Simulation summary

| crystal | symmetry | case | method | result | experiment |
|---|---|---|---|---|---|
| SrPt4Si4 | I422 | - | r²SCAN | theoretical band gap 0.00 eV | - |
| Sr2GeS4 | P21, monoclinic | - | r2SCANh | magnetic moment 0.00 μB/atom | - |
| ScHf3CN3 | Pm-3m, cubic | - | r²SCAN | volume 11.7 Å^3/atom | - |
| Li3AgCr2O8 | C2/m, monoclinic | - | HSE | theoretical smallest direct band-gap energy Eg,dir 2.62 eV | - |
| TiNb2B4C | R-3m, rhombohedral | - | r²SCAN | heat of formation -0.86 eV per atom | - |
| Ti3Sn4Ge2F24 | P21/c, monoclinic | - | rev-vdW-DF2, an upper bound | potential well depth ΔE of the polar state 0.0 meV/atom; barrier height ΔE for switching the polarization from +P to −P 0.0 meV/atom | - |
| NdNi4As3 | P4/mmm, tetragonal | - | r²SCAN | ρ_calc 8.17 g/cc; ΔE vs. competing phases 56 meV/atom; DOS(EF) 0.63 per eV per atom | - |
| BiTaNF5 | P21/m, monoclinic | - | HSE | theoretical smallest direct band-gap energy Eg,dir 4.13 eV; theoretical band gap with SOC 3.65 eV | - |
| Na2MgH4 | I4/mmm | - | r²SCAN | electronic contribution to the dielectric constant from r2SCAN 3.09 | - |
| LuHg8Ga | R-3m, rhombohedral | compare: mixture | PBEsol against the same mixture | formation energy with respect to competing phases (PBEsol) 58 meV/atom | - |
| Ba3H2Cl4 | P21/m | - | r2SCAN+rVV10 | volume 26.9 Å^3/atom | - |
| CeNiSn | F-43m, cubic | - | r²SCAN | theoretical smallest direct band-gap energy Eg,dir 0.44 eV | - |
| LiMgF3 | R3c, rhombohedral | - | HSE | theoretical band gap 10.12 eV | - |
| MgInSn4 | Pmmm | - | r²SCAN | photon-energy span of the hyperbolic band 0.00 eV; chroma √(a*² + b*²) 1; L* value 92; a* 0.00; color coordinate b* -1; minimum plasma frequency over polarization directions 7.41 eV | - |
| indium(II) sulfide | Cmc21, orthorhombic | - | HSE | theoretical smallest direct band-gap energy Eg,dir 2.49 eV; ρ_calc 4.07 g/cc | InS (Pnnm): density 5.18 g/cm³; InS (β, orthorhombic): smallest direct gap 2.58 eV |
| KCd2As2 | I4/mmm, tetragonal | - | GGA-PBEsol | heat of formation -0.25 eV per atom | - |
| Ca3Ga2As4 | C2/c, monoclinic | - | r2SCAN+rVV10 | conduction-band effective mass 0.47 mₑ | - |
| Ta2NbN3S3 | P-1, triclinic | - | r²SCAN | ρ_calc 6.07 g/cc; cohesion energy 6.20 eV per atom | - |
| calcium diiodide | Pnma, orthorhombic | temperature: 300 | Boltzmann equation in PET-MAD, on a structure that the potential relaxed and DFT didn't | MLIP-BTE fraction of phonon thermal conductivity arising from intermode tunneling at 300 K 8 %; 4-phonon scattering normalised by total scattering for heat-transporting modes at 300 K (phonon Boltzmann equation, MLFF) 19 %; thermal-conductivity-weighted median phonon mean free path at 300 K from the BTE with a machine-learning interatomic potential 14.4 nm | - |
| ThTeS | Pnma, orthorhombic | - | HSE | theoretical smallest direct band-gap energy Eg,dir 0.71 eV | - |
| Ta2ZnC | P63/mmc | - | r²SCAN | magnetic moment 0.00 μB/atom | - |
| platinum monoboride | P4/nmm, tetragonal | - | r²SCAN | volume 11.7 Å^3/atom | PtB (P63/mmc): volume 9.91 Å³/atom (diffraction) |
| Ca2RuRh3 | R-3m, rhombohedral | - | r2SCAN+rVV10 | volume 17.6 Å^3/atom | - |
| LaCu4PO | Cmcm | - | r2SCAN+rVV10 | volume 14.6 Å^3/atom | - |